At the r²SCAN+rVV10 level, rhombohedral Sc3Ti5N8 in R-3m, No. 166 shows a formation energy from the elements of -2.1 eV per atom.

At the HSEsol level, hexagonal Y3CuSiS7 in P6_3, No. 173 shows a formation energy from the elements of -1.8 eV per atom.

At the r²SCANh level, triclinic Ca8Ge7SbO24 in P-1, No. 2 shows a formation energy from the elements of -2.4 eV per atom.

According to DFT (r2SCAN), orthorhombic HgZn3Te4 in Pmn2_1, No. 31 has a formation energy from the elements of -0.5 eV per atom.

According to hybrid DFT (HSE06), HfSnO4 in P2/c has a formation energy from the elements of -2.6 eV per atom.

According to DFT (r2SCAN), tetragonal YRu2P2 in I4/mmm, No. 139 has a formation energy from the elements of -1.1 eV per atom.

At the DFT (r2SCAN) level, hexagonal AuPb in P6_3/mmc, No. 194 shows a formation energy from the elements of -0.1 eV per atom.

At the DFT (r2SCAN) level, PrIO5 in C2/c shows a formation energy from the elements of -1.6 eV per atom.

According to DFT (PBEsol), cubic Pt6ZnSb in Fm-3m, No. 225 has a formation energy from the elements of -0.3 eV per atom.

According to DFT (r2SCAN), RhGe in Pnma has a formation energy from the elements of -0.6 eV per atom. When RhGe (Pnma) is measured, the formation enthalpy is -113.8 kJ/mol (direct synthesis calorimetry).

At the DFT (r2SCAN) level, beta-Dy2B4O9 shows a formation energy from the elements of -3.1 eV per atom.

At the DFT (r2SCAN) level, Fe3Ga2Ge4 in Cm (no spin) shows a formation energy from the elements of 0.2 eV per atom.

According to r²SCAN+rVV10, Ag2TeSe3 in Cc has a formation energy from the elements of -0.1 eV per atom.

According to DFT (r2SCAN), hexagonal EuGaSi in P-6m2, No. 187 has a formation energy from the elements of -0.6 eV per atom.

According to DFT (r2SCAN), cubic GdTl3 in Pm-3m, No. 221 has a formation energy from the elements of -0.3 eV per atom. When it is measured, the formation enthalpy is -35.22 kcal/mol (AuCu3 type, 298 K, DTA).

At the DFT (r2SCAN) level, cubic Zr2ReIn in Fm-3m, No. 225 shows a formation energy from the elements of -0.2 eV per atom.

At the DFT (r2SCAN) level, orthorhombic CrCoSi in Pnma, No. 62 shows a formation energy from the elements of -0.4 eV per atom.

At the DFT (r2SCAN) level, orthorhombic YAlGeO5 in Pbam, No. 55 shows a formation energy from the elements of -3.0 eV per atom.

According to r²SCAN+rVV10, Ga7AlO12 in P-1 has a formation energy from the elements of -2.3 eV per atom.

According to DFT (r2SCAN), CaNi4Ga2 in I4/mcm has a formation energy from the elements of -0.4 eV per atom.

According to DFT (r2SCAN), triclinic Y4AuO4(PO4)3 in P1, No. 1 has a formation energy from the elements of -2.7 eV per atom.

At the DFT (r2SCAN) level, orthorhombic Ac2H3As3O9 in Pnma, No. 62 shows a formation energy from the elements of -1.9 eV per atom.

At the PBE0 level, tetragonal Cs2MgCl4 in I4/mmm, No. 139 shows a formation energy from the elements of -2.1 eV per atom.

According to DFT (r2SCAN), tetragonal HfVAs in I4/mmm, No. 139 has a formation energy from the elements of -0.9 eV per atom.